When the (010) surface of Ga3P2As (Imm2) (17.8 Å film) is calculated with SCAN, the electron affinity is 4.2 eV.

When zinc-blende InSb is calculated with DFT-PBEsol, the mean atomic volume is 35 Å3/atom. Measurements on InSb (F-43m) find a volume of 34.12 Å³/atom (diffraction).

When the wurtzite HgSe(11-20) surface (8.9 Å slab) is calculated with DFT-PBE, the ionization potential is 5.5 eV. Measurements on HgSe (F-43m) find an ionisation energy of 5.8 eV (photoelectric threshold).

When SnCdZnO4 (No. 26) is calculated with RPBE, the reciprocal of the direction-averaged inverse hole effective mass is 1.849 m0.

We ran DFT-PBEsol on the Zr3HfN4(11-20) surface (No. 187) (6.3 Å slab) and found that its average DOS within approximately ±0.2 eV of the Fermi level is 0.628 states/eV per atom.

When Zr3CN2 (No. 164) is calculated with SevenNet-0 (machine-learned potential), the elastic stiffness c44 is 125.6 GPa.

When the CsI(001) surface (No. 225) (7.6 Å slab) is calculated with DFT-PBE, the electron affinity is 1.4 eV. Measurements on CsI (Pm-3m) find an electron affinity of 0.1 eV.

We ran rev-vdW-DF2 on N_C in rhombohedral graphite (C) (No. 166) (-0.75% (0001) epitaxial strain, dopant fraction 1/32) and found that its a-axis lattice constant is 2.447 angstrom, its c lattice constant is 9.882 angstrom, its ⟨dNN⟩ (dopant site, 3-fold coordination) is 1.403 angstrom and its atomic volume change ΔΩ/Ω0 is -0.215 %.

We ran MACE-MPA-0 (machine-learned potential) on the CoRh(100) surface (No. 12) (4.2 Å slab) and found that its surface energy per unit area is 1.9 J m-2.

We ran DFT-PBE on HfSrO3 (No. 127) and found that its mean atomic volume is 14 Å3/atom.

We ran DFT-PBE on Pb5Se4Te (C2/m) (remark: doubtful) and found that its conduction-band effective mass is 0.12 m0.

We ran DFT-PBEsol on neutral H_i in Se (No. 152) (cell size N_atoms = 27) and found that its largest atomic shift in the host crystal is 0.385 angstrom.

When Cl substituting for S (4-fold site) in In2V2O3S3 (C2) (16.7% Cl) is calculated with DFT-PBE, the a-axis lattice constant is 10.89 angstrom, the unit-cell edge length b is 5.758 angstrom, the c lattice constant is 6.418 angstrom, the ⟨dNN⟩ (dopant site, 4-fold coordination) is 2.835 angstrom and the atomic volume change ΔΩ/Ω0 is 2.029 %.

When Cl substituting for S in PtS (P42/mmc) (under -0.75% of biaxial strain in the (001) plane, 1 in 16) is calculated with SevenNet-0 (machine-learned potential), the substitution energy is 0.9 eV.

We ran r²SCAN+D3(BJ) on YTaS6 (Pm) and found that its mean atomic volume is 21 Å3/atom.

When BiSbNb2Cl16 (No. 5) is calculated with MACE-MPA-0+D3(BJ) (machine-learned potential), the mean atomic volume is 29 Å3/atom.

When the (010) surface of BiSeI (Pnma) (8.4 Å film) is calculated with DFT-r2SCAN, the electron affinity is 3.8 eV. Experiment gives BiSeI (Pnma) an electron affinity of 4.1 eV (film, UPS ionisation energy minus the measured optical gap).

When Al9AuCoCa (No. 187) is calculated with DFT-PBE, the average DOS within approximately ±0.4 eV of the Fermi level is 0.340 states/eV per atom.

When the (100) surface of HfO2 (P42/nmc) (8.9 Å film) is calculated with HSE06@PBE, the electron affinity is 1.4 eV. Measurements on HfO2 (phase not stated) find an electron affinity of 2.7 eV.

We ran DFT-HSE06 on GeBi2Te4 (R3m) (remark: doubtful: the step to a band edge, which was taken from another method's bands, may not hold here) and found that its computed min. direct gap is 0.451 eV. As measured, GeBi2Te4 (R-3m) has a band gap of 0.18 eV.

We ran PBE+D3(BJ) on a neutral Ag vacancy (site 2 of 2) in Ag2GaAlSe4 (I-4) (32-atom cell, from the pure elements) (remark: doubtful: it includes the strain energy of another functional's geometry) and found that its energy of formation is 0.4 eV.

When GeHf3Sn2N8 (Pm) is calculated with DFT-PBE, the mean Sn–neighbor distance (4 nearest neighbors) is 2.067 angstrom and the mean Hf–neighbor distance (4 nearest neighbors) is 2.070 angstrom.

We ran DFT-HSE06 on the CoLiF4(010) surface (No. 14) (9.6 Å slab) (remark: not the ground state) and found that its electron affinity is 6.7 eV.

We ran BLYP on the (11-20) surface of ThAl2 (P6/mmm) (6.6 Å film) and found that its average DOS within approximately ±0.2 eV of the Fermi level is 1.017 states/eV per atom.